DFT results

Calculations on Al8CoMn2Rh5 (I4/mmm) with MACE-MPA-0 (machine-learned potential) yield a polycrystalline transverse sound velocity of 3.623 km/s and an elastic Debye temperature θD of 506.6 K.
Calculations on Co incorporated on the Si sublattice in Hf3Si2 (P4/mbm) (1 out of 12) with r2SCAN yield a lattice constant a of 6.993 Å, a c lattice constant of 3.660 Å, an average of the 9 shortest interatomic distances from the doping site of 2.695 Å and a per-atom volume change ΔV/V0 of -0.227 %.
Calculations on a (11-20) slab of AlHfNiPd (P-6m2) (8.3 Å thick layer) with r2SCAN yield a surface energy γ of 2.04 J m-2.
Calculations on a (10-10) film of SrPt2CuSi2 (about 11 Å thick (on the ordered crystal's own axes), with Pd for the outermost Pt) with r2SCAN yield a work function of 4.38 eV.
Calculations on FeGe2Nb (P4/nmm) with PET-OMat-S (machine-learned potential) yield a ΔEf of -0.25 eV per atom.
Calculations on a neutral Zn antisite on the La site in Cu2LaZn2 (I4/mmm) (vs. pure elements, 25 atoms/cell) with r2SCAN yield a formation energy E_f of 2.65 eV.
With r2SCAN+D4, we obtain for an isolated sheet of rhombohedral As (4-layer stack) a work function of 4.33 eV. In experiments on As (R-3m), the work function is 3.75 eV (photoelectric).
Calculations on a (100) slab of Be2SSe4Zn3 (I-4m2) (3.8 Å thick layer) with HSE06 yield a surface energy γ of 0.28 J m-2.
With HSE06, we obtain for a thin film exposing the (001) face of Ta2W (roughly 10 Å in thickness, outermost Ta sites occupied by Nb) a theoretical band gap Eg of 0.00 eV.
Calculations on Nb incorporated on the Ta sublattice (site 2 of 2) in IrTa (Pmma) (dopant: Nb, 4.17%) with mBEEF (remark: doubtful: the cells may differ in a second way, such as a distortion that only some of them made, so their differences needn't come from the stated change) yield a N(E) within ~0.4 eV of EF of 0.635 states/eV per atom.
With HSE06, we obtain for a (100) slab of Au3Cu (I4/mmm) (9.9 Å thick layer) a theoretical band gap Eg of 0.00 eV. When bulk Au3Cu (ordered L1_2, Pm-3m) is measured, the band gap is 0 eV (metallic, no gap).
Calculations on FeIrRuSi (F-43m) with PBEsol+DMFT yield a largest paramagnetic-state d-shell local moment at long times of 2.783 μB and a max. d-shell μ_inst of 2.939 μB.
With HISS, we obtain for Sb incorporated on the Te sublattice in AcCsTe2 (R-3m) (dopant: Sb, 25%) (remark: doubtful: the moment doesn't fit the electron count, so bands are partly filled on this k-mesh) a theoretical maximum bandgap in the neighbourhood of the Fermi energy of 0.890 eV, a theoretical E_gap (HOMO-LUMO) of 0.000 eV, a total spin magnetic moment of the cell of 0.778 μB and a largest atomic spin magnetic moment of 0.571 μB.
Calculations on a (100) slab of BaBiFMg (P4/nmm) (11.6 Å thick layer) with HISS+SOC yield a theoretical band gap Eg of 1.02 eV. In the lab, bulk BaBiFMg (LaOAgS-type (1111) tetragonal, P4/nmm) shows a band gap of 0.9 eV (powder, diffuse reflectance).
Calculations on an isolated sheet of AlCdCl4 (P-1) (2-layer stack) with rev-vdW-DF2 yield a cleavage energy of 0.18 J m-2.
Calculations on a neutral Hf self-interstitial in GeHf3N2 (P6_3/mmc) (vs. pure elements, 48 atoms/cell) with MACE-MPA-0 (machine-learned potential) yield a formation energy E_f of 2.18 eV.
With HSE06, we obtain for C incorporated on the As sublattice (site 3 of 5) in As5Ga4In4P3 (Pm) (1 out of 10) (remark: doubtful) a substitutional energy of 3.30 eV.
Calculations on Ba3O2P2Se6 (P-3m1) with MS1 yield an atomic volume of 28.9 Å^3/atom.
With HSE06, we obtain for a (100) slab of AgCuGe2La (I-4m2) (6.4 Å thick layer) (remark: doubtful: it includes the strain energy of another functional's geometry) a surface energy γ of 1.30 J m-2.
Calculations on Ru2Y3Zn (P4/mmm) with r2SCAN+SOC yield a N(E) within ~0.2 eV of EF of 0.611 states/eV per atom.
With PBEsol, we obtain for Ag incorporated on the In sublattice in Hf6In2Ru (P-62m) (1 out of 6) a N(E) within ~0.4 eV of EF of 1.064 states/eV per atom.
Calculations on a (100) slab of Pt4Rh3Ru2 (C2/m) (21.8 Å thick layer) with PBEsol yield a N(E) within ~0.2 eV of EF of 1.361 states/eV per atom.
With MACE-MPA-0 (machine-learned potential), we obtain for a neutral Ge vacancy in Cu9Zn2Ge (P4/mmm) (48-atom cell, from the pure elements) a formation energy E_f of 1.01 eV.
With HSE06, we obtain for a (11-20) slab of layered hexagonal MgMoN2 (5.8 Å thick layer) a theoretical band gap Eg of 0.45 eV.